First-principles data

Compound; Symmetry; Case; measured; Method; Remark; Result
ordered PtGe0.5Si0.5; Pmn21, orthorhombic; +1% biaxial strain in the (010) plane; -; DFT-PBEsol; -; density of states within about 0.2 eV of the Fermi level 0.254 states/eV per atom
chalcopyrite CuGaSe2; I-42d; +3% biaxial strain in the (001) plane; unstrained CuGaSe2 (I-42d): volume = 21.76 Å³/atom (293 K, diffraction); DFT-PBE; -; volume 23.2 Å³/atom
GeSi13; Cm, monoclinic; -; -; DFT-PBEsol; -; volume 20.2 Å³/atom
Sn3SiO8; Cmmm; +1% biaxial strain in the (100) plane; -; GLLB-SC; -; hole mass (harmonic mean over directions) 1.588 m_e
Al2CoCu2; R3m, rhombohedral; -; -; MS2; -; calculated band gap 0.00 eV
AgNaNbO6Ta; R3, rhombohedral; -; -; MACE-MPA-0 (machine-learned potential); -; formation energy -2.37 eV/atom
Ge6Si5Sn; Pm, monoclinic; +5.4% shear strain between [010] and [100]; -; PET-OMat-S (machine-learned potential); -; "energy relative to the unstrained cell 10.18 meV/atom; shear stress 2.590 GPa"
BiPTe2; P3m1, trigonal; -; -; MACE-MPA-0+D3(BJ) (machine-learned potential); -; bulk modulus 44 GPa
Al2NP; P3m1, trigonal; -; -; PET-OMAD-S (machine-learned potential); without LO-TO splitting; highest zone-center phonon frequency 655 cm-1
indium monosulfide; C2/m, monoclinic; -; -; DFT-PBEsol; doubtful: it includes the strain energy of another functional's geometry; energy relative to the P63/mmc structure -5.11 meV/atom
B2Rh6Sn5; P-62m, hexagonal; +1.6% uniaxial strain along [11-20]; -; DFT-PBE; -; calculated band gap 0.00 eV
tellurium-I; -; +0.5% biaxial strain in the (0001) plane; -; DFT-PBEsol; -; lowest optical phonon at the zone centre (negative if imaginary) 82.67 cm⁻¹